{"compound": "CdIn2S4", "space_group": "P-3m1", "method": "r²SCAN", "V/N [A^3/atom]": 25.3, "experiment": "CdIn2S4 (Fd-3m): volume 22.48 Å³/atom (diffraction)"}
{"compound": "RbNa3Mg4F12", "space_group": "Cmcm", "method": "r²SCAN", "high-frequency dielectric constant": 1.96, "frequency of the lowest-lying optical mode [cm^-1]": 55, "maximum phonon frequency ω_max at Γ (with NAC) [cm^-1]": 591, "Na vibrational wavenumber (in phase with its own images) [cm^-1]": 162}
{"compound": "LiAlSi2O6", "space_group": "P43", "method": "r²SCAN", "density ρ [g/cm3]": 2.36, "E_compound − E_competing phases [meV per atom]": 19, "crystal binding energy relative to isolated atoms [eV atom⁻¹]": 6.17, "experiment": "LiAlSi2O6 (spodumene, C2/c): density 3.188 g/cm³"}
{"compound": "Li2CuNbS4", "space_group": "P-42m", "method": "HSE06", "calculated band-gap energy [eV]": 3.06}
{"compound": "ScIrTe", "space_group": "F-43m", "method": "r2SCAN+rVV10", "total magnetic moment per atom [μ_B/atom]": 0.00}
{"compound": "orthorhombic NaTaO3", "space_group": "Pnma", "method": "r²SCAN", "V/N [A^3/atom]": 11.7, "experiment": "volume 11.74 Å³/atom (diffraction)"}
{"compound": "BaCu9P2", "space_group": "I4/mmm", "system": "wavelength: 800, thickness: 10", "method": "r²SCAN", "plasma energy (minimum over polarisation directions) [eV]": 2.55, "second-highest principal plasma energy divided by the highest": 1, "R(800 nm) [%]": 83, "−ε_1/ε_2 at 800 nm": 2.47, "lightness L*": 74, "red–green coordinate a*": 5}
{"compound": "Li2SnGeS4", "space_group": "I-42m", "method": "r2SCAN+rVV10", "density ρ [g/cm3]": 3.45, "E_compound − E_competing phases [meV per atom]": 30, "crystal binding energy relative to isolated atoms [eV atom⁻¹]": 3.76}
{"compound": "Rb3ReN3", "space_group": "C2/m", "method": "r²SCAN", "total magnetic moment per atom [μ_B/atom]": 0.00}
{"compound": "LiF", "space_group": "Fm-3m", "method": "r2SCAN+rVV10", "static dielectric constant ε_0": 8.1, "experiment": "static permittivity 9.01 (tabulated)"}
{"compound": "AgHgScI6", "space_group": "P312", "method": "r2SCAN+rVV10", "density ρ [g/cm3]": 5.86, "E_compound − E_competing phases [meV per atom]": 59, "crystal binding energy relative to isolated atoms [eV atom⁻¹]": 2.62}
{"compound": "AuSb8", "space_group": "P-1", "method": "r²SCAN", "density ρ [g/cm3]": 7.32, "E_compound − E_competing phases [meV per atom]": 38, "crystal binding energy relative to isolated atoms [eV atom⁻¹]": 2.62, "electronic density of states at the Fermi level N(E_F) [per eV per atom]": 0.32}